Simulation summary

Crystal, Space group, System, Method, Remark, Result, experiment
C13H12N2O2, P-1, +1.6% biaxial strain in the (001) plane, rVV10, -, volume per atom 9.3 Å^3/atom, "unstrained C13H12N2O2 (P-1): volume 10.06 Å³/atom (298 K, diffraction)"
trigonal Zr6N, P-31m, -, SevenNet-0 (machine-learned potential), -, lowest zone-center optical phonon frequency (negative if imaginary) 69.05 1/cm, -
alpha-chromium metal, -, (001) plane strained biaxially by +0.5%, GGA-PBEsol, -, optical reflectivity at a wavelength of 589 nm 62.29 %; index of refraction n for 589 nm light 4.420; index of refraction n for 193 nm light 0.996, unstrained Cr (Im-3m): refractive index 3.19 (at 633 nm)
tetragonal Hf2PdAs4, P-4m2, shear strain of +2.25% between the [110] and [001] directions, TPSS, -, electronic density of states near the Fermi level (within about 0.2 eV) 0.350 states/eV per atom, -
rhombohedral NaIBr2, R-3m, -, PET-OMat-S (machine-learned potential), without LO-TO splitting, maximum zone-center phonon frequency (no LO-TO splitting) 160 1/cm, -
Zr2MnFeIr2Al2, P-4m2, -, GGA-PBEsol, -, volume per atom 14.6 Å^3/atom, -
monoclinic AuGe4GaSb4, P2, under 3 GPa, optPBE-vdW, -, electronic density of states near the Fermi level (within about 0.2 eV) 0.460 states/eV per atom, -
tetragonal LiLuO2, I4_1/amd, (110) plane strained biaxially by -0.75%, GGA-PBEsol, -, effective mass of electrons 0.42 mₑ, -